Computed values

Q: What does rVV10 give for orthorhombic Tl2O2ClBr (No. 25)?
A: The GH is 14.59 GPa, the Young's modulus (Voigt–Reuss–Hill average) is 38.03 GPa and the ν_VRH is 0.303.

Task: estimate the r2SCAN+rVV10+SOC result for tetragonal Y3PSb2(1 0 0) surface (No. 139) (slab thickness = 4.2 Å) (remark: doubtful: it includes the strain energy of another functional's geometry).
Answer: γ_surf 1.11 J m⁻²

Q: What does AM05 give for neutral V_{Zn} in tetragonal Ti2Pt2NiCuZn2 (No. 115) (32-atom supercell, referenced to the pure elements) (remark: doubtful: it includes the strain energy of another functional's geometry)?
A: The E_form is 2.12 eV.

Q: What does HISS give for the (110) surface of Au8Ga2Sb (C2/m) (11.2 Å film) (remark: doubtful: it includes the strain energy of another functional's geometry)?
A: The γ_surf is 0.57 J m⁻².

Task: estimate the r2SCAN+rVV10 result for neutral V_{I} in monoclinic Mn2Cl2BrI (No. 8) (calculated in a cell of 24 atoms).
Answer: cell spin magnetic moment 1 μ_B and largest atomic spin magnetic moment 4.580 μ_B

Q: What does DFT (PBEsol) give for tetragonal VRuAg2 (No. 129)?
A: The theoretical band gap is 0.00 eV.

Q: What does PET-OMat-S (machine-learned potential) give for wurtzite-stannite Ag2ZnSiS4?
A: The minimum optical phonon frequency ω_min at the Γ point (imaginary modes negative) is 35.35 cm-1.

Q: What does HISS give for tetragonal Sc5Ru4Rh (No. 123)?
A: The density of states N(E) averaged over approximately EF ± 0.2 eV is 0.437 states/eV per atom.

Q: What does DFT (PBEsol) give for orthorhombic Co6Zn2CdSi3 (No. 65) (remark: doubtful: it relaxed to a cell whose proportions differ from the given one's by over 8%)?
A: The B0 is 195 GPa.

Task: estimate the WC result for orthorhombic TaNb2Mo3(0 1 0) surface (No. 38) (slab thickness = 4.8 Å).
Answer: work function φ 3.39 eV

Task: estimate the DFT (PBEsol) result for Co_{In} in pyrochlore In2Si2O7 (substitution level 1/8).
Answer: cell spin magnetic moment 4 μ_B and largest atomic spin magnetic moment 2.785 μ_B

Q: What does DFT (PBEsol) give for monoclinic Mg2Cd2Se3Te (No. 5)?
A: The B0 is 46 GPa.

Task: estimate the HSE06 hybrid DFT result for tetragonal Na2CrO4(1 0 0) surface (No. 121) (slab thickness = 11.0 Å).
Answer: γ_surf 0.28 J m⁻²

Q: What does r2SCAN meta-GGA give for orthorhombic PbO2 (No. 58)?
A: The average volume per atom is 14.1 Å^3/atom.
When PbO2 (P42/mnm) is measured, the volume is 13.88 Å³/atom (diffraction).

Task: estimate the DFT (PBEsol) result for monoclinic Mn3Co2(0 0 1) surface (No. 15) (slab thickness = 11.7 Å) (remark: doubtful).
Answer: density of states N(E) averaged over approximately EF ± 0.2 eV 1.310 states/eV per atom, spin polarisation in the vicinity of the Fermi level -3.66 % and largest atomic spin magnetic moment 3.146 μ_B

Task: estimate the SevenNet-0 (machine-learned potential) result for orthorhombic CsBr3(0 1 0) surface (No. 62) (slab thickness = 9.8 Å).
Answer: γ_surf 0.04 J m⁻²

Q: What does HSE06 hybrid DFT give for orthorhombic perovskite MgTiO3 (No. 62)?
A: The unit-cell parameter a is 5.254 angstrom, the length of lattice vector b is 7.384 angstrom, the c-axis length is 5.033 angstrom, the crystallographic density Dx is 4.088 g/cm3, the mean distance to the closest neighbouring atom is 1.963 angstrom and the mean Ti–neighbor distance (6 nearest neighbors) is 1.948 angstrom.
In the lab, MgTiO3 (R-3) shows a density of 3.91 g/cm³ (298 K).

Q: What does DFT (PBEsol) give for the (100) surface of SrPdCuGe2 (I-4m2) (8.6 Å film)?
A: The γ_surf is 1.08 J m⁻².

Task: estimate the r2SCAN meta-GGA result for orthorhombic TaW3Se8 (No. 44).
Answer: density of states N(E) averaged over approximately EF ± 0.4 eV 0.267 states/eV per atom

Q: What does vdW-DF2 give for monoclinic Ge2ZrF8 (No. 12) (remark: doubtful: it relaxed to a cell whose proportions differ from the given one's by over 8%)?
A: The electron effective mass is 1.15 m₀.

Task: estimate the HISS result for MgCr4S8 (R-3m).
Answer: density of states N(E) averaged over approximately EF ± 0.4 eV 0.080 states/eV per atom, spin polarisation in the vicinity of the Fermi level 73.34 % and largest atomic spin magnetic moment 3.000 μ_B

Q: What does PET-OMat-S (machine-learned potential) give for Sn_{Si} (6-fold site) in monoclinic HfGe2Si3N8 (No. 12) (substitution level 1/6)?
A: The substitution energy E_sub is 2.94 eV.

Task: estimate the DFT (PBEsol) result for Ag_{Cu} in monoclinic Ba2Cu2Cd2S5 (No. 12) (substitution level 1/6).
Answer: substitution energy E_sub 0.14 eV

Q: What does HSE06 hybrid DFT give for neutral V_{S} (next to 4 Cd and 2 Sn) in triclinic Cd7SnS2Se6 (No. 1) (calculated in a cell of 32 atoms)?
A: The theoretical energy gap between occupied and unoccupied states is 0.000 eV.